Simulation summary

Crystal & Symmetry & System & Functional & Remark & Result & experimental value \\
\hline
AuCuAl4 & #97 & Al_Au×, 24-atom cell, μi = μi(pure element) & PBEsol & - & defect formation enthalpy ΔHf 1.02 eV & - \\
RuCoSi4(110) slab & #12 & film thickness 10.7 Å & PBE & - & density of states within about 0.2 eV of the Fermi energy 0.408 states/eV per atom & - \\
MoSi2-type TaNi2(110) slab & - & film thickness 4.5 Å & PBE & - & surface formation energy 2.02 J/m2 & - \\
MoTeSe & - & 2D sheet & PBE & - & mean nearest-neighbour distance 2.608 Å; distance between the outermost atomic planes 3.772 Å; unit-cell parameter a 5.939 Å; avg. distance from Te to its 3 NNs 2.733 Å; avg. distance from Se to its 3 NNs 2.548 Å & - \\
Hf2P3I3 & #6 & - & optB86b-vdW & - & density of states within about 0.4 eV of the Fermi energy 0.215 states/eV per atom & - \\
LaYO3 & P3m1 & - & PBE & - & computed largest energy gap near the Fermi level 3.599 eV; computed energy gap between occupied and unoccupied states 3.599 eV & - \\
CoAl7 & #187 & Ni_Co, sublattice concentration 1/4 & PBEsol & - & unit-cell parameter a 2.821 Å; c lattice constant 17.57 Å; average distance from the impurity site to the 6 nearest atoms 2.434 Å; change in average atomic volume 0.194 % & - \\
YRu3B2 & P6/mmm & C substituting for B, 8.33% C & PBEsol & - & density of states within about 0.4 eV of the Fermi energy 0.638 states/eV per atom & - \\
Li2AuGa & #216 & - & r2SCAN & - & atomic volume 14.6 A^3/atom & volume 14.81 Å³/atom (diffraction) \\
Al2Ru(311) slab & #225 & film thickness 12.2 Å & PBE & - & work function 4.08 eV & - \\
Ga7FeSe8 & #8 & long dopant–dopant distance & optB88-vdW & doubtful: it includes the strain energy of another functional's geometry & pair binding energy (negative = bound) -0.243 eV & - \\
alpha-GeSe & Pnma & sheet, 1 layer & HSE06 & - & computed Eg^dir 1.618 eV & GeSe (Pnma): smallest direct gap 1.52 eV (nanostructure, 4 layers, diffuse reflectance) \\